formula, space group, theory, formation energy [eV per atom], experimental value
rhombohedral potassium niobate, "R3m, rhombohedral", DFT-PBEsol, -2.60, "KNbO3 (orthorhombic perovskite, Amm2): formation enthalpy -1336 kJ/mol (powder, 298 K, oxide melt solution calorimetry with thermochemical cycle)"
Rb2CuBi, Cmcm, DFT-HSE06, -0.30, -
ScTi2Al4, "I4/mmm, tetragonal", DFT-PBEsol, -0.41, -
SrMg3Si2, "Pn-3m, cubic", DFT-r2SCAN, -0.07, -
KIn2TaSe4, "I-42m, tetragonal", DFT-r2SCAN, -0.83, -
ordered PbGe0.5Si4.5, "P3m1, trigonal", DFT-HSE06, 0.25, -
Ta10CoCu, "C2/m, monoclinic", MACE-MPA-0 (machine-learned potential), 0.07, -
CuCd2InSe4, "Cm, monoclinic", DFT-r2SCAN, -0.63, -
Tl3TaTe4, I-43m, DFT-r2SCAN, -0.40, -
InGa2B2Bi5, "R3m, rhombohedral", r2SCAN+SOC, 0.48, -
CdHg4Se2STe2, "Cm, monoclinic", SevenNet-l3i5 (machine-learned potential), -0.23, -
InAlB2As4, "Pmm2, orthorhombic", DFT-PBEsol, 0.09, -
LuTi2Ga4, "I4/mmm, tetragonal", DFT-HSE06, -0.58, -
Sr6STeSe4, "C2/m, monoclinic", DFT-r2SCAN, -2.32, -
AlInGa2N3As, Cm, DFT-r2SCAN, -0.45, -
ordered Mg0.5Zn0.5O, "P3m1, trigonal", DFT-r2SCAN, -2.30, -
ordered Mg0.2Cd0.8O, "I4/m, tetragonal", DFT-PBEsol, -1.37, -
Mg4PbSiO8, "P3m1, trigonal", DFT (LDA), -2.69, -
MoCoRh5Ga, "Pmmm, orthorhombic", SevenNet-l3i5 (machine-learned potential), -0.27, -
Li4SrSb2, "R-3m, rhombohedral", PET-OMAD-S (machine-learned potential), -0.80, -
SrH2PbO2Br2, "Cm, monoclinic", rMS-RPBEl, -1.42, -
AlB2-type yttrium diboride, "P6/mmm, hexagonal", DFT-r2SCAN, -0.64, -
HfPdGa, "P-6m2, hexagonal", RPA@r2SCAN, -0.69, -
Mg2TiGeO6, "R3, rhombohedral", DFT-r2SCAN, -2.82, -